Computed values

* FeMnSn₄ in I422, No. 97: DFT-r2SCAN shear modulus 51 GPa, E 122 GPa
* CaF₆Ir in R-3, No. 148: r2SCAN+rVV10 formation energy per atom -2.7 eV/atom
* CaO₄Pd₃ in Pm-3n, No. 223: mBJ calculated TB-mBJ bandgap 0.00 eV; vs expt.: band gap 0.25 eV (cubic NaPt3O4-type, ceramic, transport measurements)
* MoO₆Zr₂ in C2/m, No. 12: DFT-r2SCAN largest atomic magnetic moment 1.08 Bohr magnetons, spontaneous magnetization 0.00 T, E(lowest non-FM order) − E(FM) -2 meV per magnetic atom
* CoLiMnO₄ in P4₃22, No. 95: DFT-r2SCAN largest atomic magnetic moment 2.53 Bohr magnetons, spontaneous magnetization 0.54 T, E(lowest non-FM order) − E(FM) 1 meV per magnetic atom
* Mg2GaSbN4 in Pmn21: derived from r2SCAN and from the RPA on the volume (on r2SCAN's orbitals) relative contraction on going to the RPA -0.1 %
* Ag3AsSe4 in Pmn21: an optimally tuned hybrid with spin-orbit coupling calculated Eg 1.0 eV
* Au₃Pd₄Y in Pmma, No. 51: DFT-r2SCAN shear modulus 39 GPa, E 107 GPa
* rubidium hexafluoroniobate in R-3, No. 148: AFQMC on the volume (with the RPA's size correction) equilibrium volume V0 from auxiliary-field QMC 16.06 A^3/atom, volume correction ΔV/V from AFQMC -0.9 %
* H-phase AlNTi₂: DFT-r2SCAN shear modulus 130 GPa, E 311 GPa; vs expt.: shear modulus 120 GPa (211 MAX phase), Young's modulus 285 GPa (211 MAX phase)
* spinel cadmium manganite: DFT-r2SCAN formation energy per atom -1.9 eV/atom
* sodium orthostannate in P-1, No. 2: DFT-r2SCAN K0 54 GPa
* Li4ScF7 in P-1: DFT-HSE06 calculated minimum vertical gap between the valence and conduction bands 9.00 eV
* MgSO₄·H₂O in C2/c, No. 15: r2SCAN+rVV10 shear modulus 32 GPa, E 81 GPa
* Ag₃RbTe₂ (111) in C2/m, No. 12: DFT-r2SCAN surface energy per unit area 0.2 J m⁻²
* NaAl(PO4)F in C2/c: r2SCAN+rVV10 K0 123 GPa